Calculations on In4 P3 Sb1 (space group Amm2) with DFT-PBE yield a shear modulus (Hill average) of 26.49 GPa, a Young's modulus (Hill average) of 67.79 GPa, a Poisson's ratio (Hill average) of 0.280, a Vickers hardness (empirical estimate) of 4.000 GPa, a longitudinal speed of sound in a polycrystal of 4.223 km/s and a transverse speed of sound in a polycrystal of 2.336 km/s. Experimentally, MgGeN2 (Pna21) has a band gap of 4.28 eV (film, optical transmittance). With DFT (r2SCAN), we obtain for MgGeN2 (space group R3m) (-1.6% biaxial strain in the (0001) plane) a computed band gap of 0.79 eV. As measured, NaO (P-62m) has a highest zone-centre phonon of 794 cm⁻¹ (powder, Raman). Calculations on disodium peroxide (NaO) (space group P4$_{2}$/mmc) with DFT (LDA) (remark: doubtful: the k-mesh, or the interpolation on it, may be too coarse; without LO-TO splitting) yield a top optical phonon of 424 cm-1. With DFT (LDA), we obtain for Re1 Ru9 (space group P$\bar{6}$m2) (+0.5% biaxial strain in the (0001) plane) a computed band gap of 0.00 eV. Calculations on CdZn3O4 (space group Cm) (at 12 GPa) with DFT-PBE yield a lattice constant a of 11.96 Å, a lattice constant b of 3.267 Å, a lattice constant c of 5.643 Å, a density of 6.264 g/cm³, a mean distance to the nearest neighbour of 1.973 Å and a shortest distance from Zn to its first shell of neighbours of 1.932 Å. Calculations on Mo1 Re1 S8 Ta2 (space group Cm) (+2.4% biaxial strain in the (100) plane) with PBE+D3(BJ) yield an energy relative to the unstrained cell of 15.45 meV/atom and a mean in-plane stress, positive in tension of 5.877 GPa. With DFT-PBEsol, we obtain for Ta1 W4 (space group R$\bar{3}$m) an energy of formation of -0.08 eV/atom. With SevenNet-l3i5 (machine-learned potential), we obtain for Mg4 O8 Si1 Ti1 (space group P3m1) an energy of formation of -2.77 eV/atom. Calculations on a 2D form of S1 Se1 W1 (+1.5% uniaxial strain along a shortest lattice vector, other dimensions held) with PW91 yield a computed smallest direct gap of 1.742 eV. Calculations on NbTaW2 (space group P4/mmm) with DFT-PBEsol yield a lowest optical phonon at the zone centre (negative if imaginary) of 142.7 cm⁻¹. Calculations on As2 Ga3 Sb1 (space group P3m1) with DFT-PBEsol yield a bulk modulus of 61 GPa. Experimentally, InP (F-43m) has a formation enthalpy of -70.2 kJ/mol, or -0.3638 eV/atom (298 K, tin solution calorimetry). Calculations on rock-salt indium monophosphide with DFT-PBE yield an energy of formation of 0.01 eV/atom. With DFT-PBEsol, we obtain for Al1 Mn3 (space group I4/mmm) (-2% biaxial strain in the (001) plane) a strain normal to the (001) plane of 3.121 %. Calculations on Mg1 Te3 Zn2 (space group Imm2) (+1% biaxial strain in the (001) plane) with HSE06+D3(BJ)-ATM yield a computed smallest direct gap of 2.418 eV. With PW91, we obtain for Al1 Tl3 (space group P$\bar{6}$m2) (at 1 GPa) a volume of 27.4 Å³/atom. With vdW-DF-C09, we obtain for zinc metagermanate (ZnGeO$_{3}$) (space group R3m) a density of states within about 0.2 eV of the Fermi level of 0.155 states/eV per atom.